Calculations on IrPt [R-3m] (+3% biaxial strain in the (10-10) plane, other dimensions held) with MACE-MPA-0 (machine-learned potential) yield an energy difference ΔE with respect to the unstrained lattice of 52.78 meV atom⁻¹ and an average in-plane stress (tensile positive) of 17.14 GPa. Calculations on tetragonal MgSrF<sub>4</sub> [P4/mmm] with DFT (PBE) yield a V/N of 14 Å³/atom. When MgSrF4 (P21) is measured, the volume is 13.31 Å³/atom (298 K, diffraction). Calculations on tetragonal ZrHfSr<sub>2</sub>O<sub>6</sub> [P4/mcc] with DFT (PBE) yield a total-energy difference E − E(ordered I4/m) of 0.103 meV atom⁻¹. Calculations on rhombohedral Ga<sub>2</sub>Se<sub>2</sub>Te [R-3m] with r2SCAN+rVV10 (remark: doubtful: it includes the strain energy of another functional's geometry) yield a ΔE<sub>f</sub> of -0.4 eV atom⁻¹.